r2SCAN+D3(BJ) gives bismuth substituting for tellurium (Bi_Te) in 1T-NbTe2 (25% Bi-doped) a cell length a of 3.617 angstrom, a unit-cell parameter c of 7.101 angstrom, an average distance from the dopant site to its 3 nearest neighbors of 2.995 angstrom and a per-atom volume change ΔV/V0 of -0.452 %. r2SCAN gives manganese substituting for molybdenum (Mn_Mo) in Ti2MoPd in P4/mmm (1 in every 8 substituted) a cell length a of 3.152 angstrom, a unit-cell parameter c of 6.222 angstrom, an average distance from the dopant site to its 8 nearest neighbors of 2.634 angstrom and a per-atom volume change ΔV/V0 of -1.099 %. HSE06 predicts that C substituting for O (site 4 of 5) in CaGe2O5 in P-1 (5% C) has a cell length a of 5.387 angstrom, a cell length b of 5.628 angstrom, a unit-cell parameter c of 6.952 angstrom, an average distance from the dopant site to its 2 nearest neighbors of 1.914 angstrom and a per-atom volume change ΔV/V0 of 1.125 %. r2SCAN gives MgNiO3 in R-3 a cell length a of 4.883 angstrom, a unit-cell parameter c of 13.49 angstrom, a density of 4.687 g/cc, a nearest-neighbor distance averaged over all atoms of 1.888 angstrom and a mean separation ⟨d⟩ between nickel and its 6 closest neighbors of 1.872 angstrom. r2SCAN predicts that vanadium substituting for copper in stannite Cu2HgSnTe4 (1 in every 8 substituted) has a cell length a of 6.311 angstrom, a unit-cell parameter c of 12.38 angstrom, an average distance from the dopant site to its 4 nearest neighbors of 2.686 angstrom and a per-atom volume change ΔV/V0 of 1.780 %. r2SCAN gives Hf3Nb4C2N5 in P1 a cell length a of 3.158 angstrom, a cell length b of 7.147 angstrom and a unit-cell parameter c of 7.850 angstrom. r2SCAN gives cadmium substituting for aluminum (Cd_Al) in Nb2Mo2AlC3 in P63/mmc (25% Cd-doped) a cell length a of 3.120 angstrom, a unit-cell parameter c of 23.91 angstrom, an average distance from the dopant site to its 12 nearest neighbors of 3.081 angstrom and a per-atom volume change ΔV/V0 of 1.020 %. r2SCAN predicts that Zn4Se3Te in Amm2 has a cell length a of 4.092 angstrom, a cell length b of 8.179 angstrom and a unit-cell parameter c of 11.55 angstrom. r2SCAN gives BaIr2As2 in I4/mmm a cell length a of 4.068 angstrom, a unit-cell parameter c of 13.00 angstrom, a density of 10.37 g/cc, a nearest-neighbor distance averaged over all atoms of 2.653 angstrom and a separation of the closest pair of atoms of 2.459 angstrom. As measured, it has a = 4.052, c = 12.787 Å (polycrystal, 295 K, powder X-ray diffraction). r2SCAN gives calcium substituting for magnesium (Ca_Mg) in rocksaline MgMoN2 (1 in every 8 substituted) a cell length a of 2.926 angstrom, a unit-cell parameter c of 10.65 angstrom, an average distance from the dopant site to its 6 nearest neighbors of 2.262 angstrom and a per-atom volume change ΔV/V0 of 2.284 %. r2SCAN gives ScHfZr2 in P4/mmm a cell length a of 4.537 angstrom and a unit-cell parameter c of 4.503 angstrom. r2SCAN predicts that hafnium substituting for titanium (Hf_Ti) (site 2 of 2) in Ti2WMoC3 in P1 (1 in every 8 substituted) has a cell length a of 3.061 angstrom, a cell length b of 5.300 angstrom, a unit-cell parameter c of 5.283 angstrom, an average distance from the dopant site to its 5 nearest neighbors of 2.222 angstrom and a per-atom volume change ΔV/V0 of 1.708 %.